Computed values

Al$_4$InN$_2$P$_3$ (R3m, No. 160), (0001)-plane biaxial strain: -1%
functional: HSE06
lattice strain perpendicular to the (0001) planes: 0.419 %

fluorite-type NiSi$_2$
functional: PBEsol
atomic volume: 13.1 A^3/atom
experimental value: volume = 13.17 Å³/atom (diffraction)